HSE06 run on trirutile ZnTa2O6, (100) facet, 9.5 Å film finished: average nearest-neighbor distance = 1.904 angstrom, z_max − z_min of the slab's atomic positions = 9.266 angstrom, closest atom–atom distance = 1.843 angstrom
LDA run on tetragonal MoNi2Si2 (P4/mbm, No. 127), (100) facet, 6.7 Å film finished: workfunction = 5.36 eV
LDA run on tetragonal MgLi2SiS4 (I-42m, No. 121) finished: electron effective mass = 0.50 m_e
LDA run on trigonal Hf3S5Te (P3m1, No. 156), substitutional Cl impurity at the S site (ClS) (site 3 of 5), 1 in 20 (remark: doubtful: it includes the strain energy of another functional's geometry) finished: substitutional energy = -0.21 eV
r2SCAN run on Mg3La2Zn3 (R3m), neutral Zn vacancy (site 1 of 3), 32-atom cell finished: mean outward relaxation of the nearest neighbours around the defect = -0.001 angstrom, maximum atomic displacement in the host lattice = 0.089 angstrom
PBEsol run on monoclinic Sr3Au2Ge2 (C2/m, No. 12), (001) facet, 21.7 Å film finished: calculated band gap Eg = 0.00 eV
r2SCAN run on monoclinic Pt7PdGe3Si5 (Pm, No. 6), neutral Si vacancy (VSi) (site 3 of 5), 32-atom cell, from the pure elements finished: defect formation energy = 1.09 eV
r2SCAN run on K2NaCrH6 (Fm-3m), (110) surface, 8.5 Å film finished: surface energy = 0.52 J/m^2
r2SCAN run on rhombohedral SrCaNI (R3m, No. 160), substitutional Sc impurity at the Ca site (ScCa), 1 in 7 (remark: doubtful) finished: total spin magnetic moment of the cell = 0.479 Bohr magnetons, maximum local spin moment = 0.021 Bohr magnetons
HSE06 run on BaMg2Au (Cmcm), (001) surface, 4.2 Å film (remark: doubtful: it includes the strain energy of another functional's geometry) finished: surface energy = 0.66 J/m^2
r2SCAN run on rhombohedral Mn3Sb2 (R-3m, No. 166) (remark: doubtful) finished: average volume per atom = 19.7 Å³/atom
TM run on tetragonal CePtSi (I41md, No. 109) finished: average DOS within approximately ±0.2 eV of the Fermi level = 1.694 states/eV per atom
HSEsol run on monoclinic MoGe2O6 (C2/c, No. 15), (001) facet, 10.6 Å film finished: calculated band gap Eg = 1.94 eV
HSE12s run on monoclinic ordered Cd0.4Hg0.4Zn0.2S (Cm, No. 8) finished: calculated direct gap Eg,dir = 1.555 eV
HSE06 run on La3GeN, (100) slab, about 10 Å thick (on the ordered crystal's own axes), with Gd for the outermost La finished: average DOS within approximately ±0.2 eV of the Fermi level = 0.534 states/eV per atom, spin polarization around the Fermi energy = 27.54 %, maximum local spin moment = 6.892 Bohr magnetons
HSEsol run on monoclinic Zr2TiSn2Se10 (C2/m, No. 12), neutral Se vacancy (VSe) (next to 2 Ti and 1 Zr), 30-atom cell finished: calculated largest spacing between adjacent energy levels near the Fermi level = 0.974 eV, calculated energy of the lowest unoccupied state relative to the highest occupied state = 0.105 eV
SG4 run on rhombohedral ordered In0.2Ga0.8P0.4Sb0.6 (R3m, No. 160), (11-20) facet, 8.4 Å film finished: EA = 3.87 eV
optB86b-vdW run on monoclinic NiAg4Al5 (Pm, No. 6), neutral Al vacancy (VAl) (site 4 of 5), 40-atom cell, from the pure elements (remark: doubtful: it includes the strain energy of another functional's geometry) finished: defect formation energy = 0.50 eV
GAM run on orthorhombic ScPO4 (Cmcm, No. 63) finished: calculated band gap Eg = 3.31 eV; vs experimental value: ScPO4 (I41/amd): optical gap = 7.0 eV (single crystal, excitonic)
PBEsol run on tetragonal Li2PtF6 (P42/mnm, No. 136), neutral Pt vacancy (VPt), 36-atom cell, from the pure elements (remark: doubtful: the cell, or its vacuum, may be too small for this result) finished: defect formation energy = 9.87 eV
r2SCAN+rVV10 run on Sn3O4 (P21/c) finished: calculated direct gap Eg,dir = 2.424 eV
r2SCAN run on Ge2Si7C (R3m), neutral Si vacancy (site 5 of 7), 30-atom cell finished: mean outward relaxation of the nearest neighbours around the defect = -0.600 angstrom, maximum atomic displacement in the host lattice = 2.270 angstrom
HSE06 run on WTiC2 (P31m) (remark: doubtful: it includes the strain energy of another functional's geometry) finished: formation energy per atom = 0.01 eV per atom
r2SCAN run on PdCrO4 (I41md), (110) surface, 4.5 Å film finished: EA = 6.13 eV
r2SCAN run on rhombohedral Ti4C3Bi (R-3m, No. 166) (remark: doubtful: the average over energy may be far from the value at the Fermi level itself, and can even change the other way) finished: average DOS within approximately ±0.4 eV of the Fermi level = 0.548 states/eV per atom
LDA run on rhombohedral K4CdBi2 (R-3m, No. 166) (remark: doubtful) finished: hole effective mass (harmonic mean over directions) = 1.236 m_e
WC run on tetragonal TaVAl6 (P4/mmm, No. 123), substitutional Hf impurity at the Ta site (Hf_Ta), 1 in 4 finished: average DOS within approximately ±0.4 eV of the Fermi level = 0.278 states/eV per atom
HSE12s run on Pt (Fm-3m), (311) surface, 5.9 Å film finished: workfunction = 6.11 eV; vs experimental value: Pt (Fm-3m): work function = 5.65 eV (thermionic)
HSE06 run on orthorhombic Sn4OF6 (P212121, No. 19) finished: formation energy per atom = -2.11 eV per atom
HSE06 run on orthorhombic NiCu5 (Amm2, No. 38), neutral Cu vacancy (VCu) (site 1 of 5), 36-atom cell, Ni-rich (remark: doubtful: it includes the strain energy of another functional's geometry) finished: defect formation energy = 1.22 eV
Hartree-Fock run on tetragonal Cs2MoF5 (P4/mmm, No. 123) finished: calculated largest spacing between adjacent energy levels near the Fermi level = 12.44 eV, calculated energy of the lowest unoccupied state relative to the highest occupied state = 12.44 eV
r2SCAN run on triclinic Zn3As2O8 (P-1, No. 2) finished: electron effective mass = 0.33 m_e